| crystal | symmetry | theory | static εr | observed |
|---|---|---|---|---|
| NaV2O5 | Pmmn | revPBE | 11.4 | static permittivity = 10.2 (single crystal, along a, far-infrared interference fringes at 1.2 THz) |
| wulfenite (MoPbO4) | - | r2SCAN | 28.4 | static permittivity = 40.6 (tetragonal, along c) |
| ZnBa3Sb2O9 | P6_3/mmc | r2SCAN+D3 | 18.7 | static permittivity = 13 (ceramic, at 7.7 GHz) |
| Ga2SrO4 | P2_1/c | BLYP | 11.4 | static permittivity = 9.2 (ceramic, microwave frequency, sintered at 1275 C) |
| monoclinic Mo3Al2O12 | - | revPBE | 7.2 | - |
| stolzite (WPbO4) | - | PBEsol | 22.8 | static permittivity = 21.4 (ceramic, microwave frequency) |
| olivine MgLiPO4 | - | HSEsol | 7.1 | static permittivity = 6.4 (ceramic, sintered at 950 °C) |
| trigonal Se | - | r2SCAN+rVV10 | 11.9 | static permittivity = 8.5 (hexagonal (grey, metallic), at 3.3 cm wavelength) |
| cubic ZrBaO3 | - | HSEsol | 51.3 | static permittivity = 43 (perovskite, 298 K) |
| CsCl-type CsI | Pm-3m | HSE06 | 8.6 | static permittivity = 6.54 (290 K) |
| ZnTm2BaO5 | Pnma | r2SCAN0 | 16.7 | static permittivity = 16.1 (at 9.9 GHz) |
| NaCl-type CsF | - | r2SCAN | 8.4 | static permittivity = 8.08 (NaCl structure, 300 K, 500 Hz to 20 MHz) |
| wurtzite ZnO | P63mc | r2SCAN | 9.0 | static permittivity = 9 (wurtzite) |
| double perovskite Ba2MgWO6 | Fm-3m | PBE0 | 22.3 | static permittivity = 20 (perovskite, ceramic, microwave frequency) |
| diopside (MgCaSi2O6) | - | r2SCAN+D3 | 7.9 | static permittivity = 8.6 (diopside, at 1 MHz) |
| Ti4BaO9 | Pmmn | r2SCAN+D3 | 43.2 | static permittivity = 40 (ceramic, 298 K) |